Calculated properties

trigonal Se [P3121], +4.5% biaxial strain in the (0001) plane
functional: r²SCAN+D3(BJ)
remark: doubtful: two programs disagree under rev-vdW-DF2
mean lattice thermal conductivity at 300 K: 1.301 W/(m K)
lattice thermal conductivity across the c axis at 300 K: 0.387 W/(m K)
mean lattice thermal conductivity at 300 K with a single isotope of each element: 1.318 W/(m K)
expt.: unstrained Se (P3121): thermal conductivity = 2.04 W/(m K) (300 K), thermal conductivity = 0.0137 W/(cm K) (in the basal plane, 273.2 K)

ZrSiC2 [P6_3mc]
functional: M11
computed smallest direct gap: 5.938 eV

wolframite-type magnesium molybdate, at p = 4 GPa
functional: DFT (PBEsol)
lowest optical phonon at the zone centre (negative if imaginary): 119.9 cm⁻¹
mean electronic relative permittivity: 4.922
long-wavelength refractive index (mean over directions): 2.219
expt.: MgMoO4 (C2/m) at ambient pressure: refractive index = 1.82 (powder, at 589 nm, least principal value, grain immersion in white light)

CdSiBr6 [R-3]
functional: DFT (PBEsol)
formation energy: -0.77 eV/atom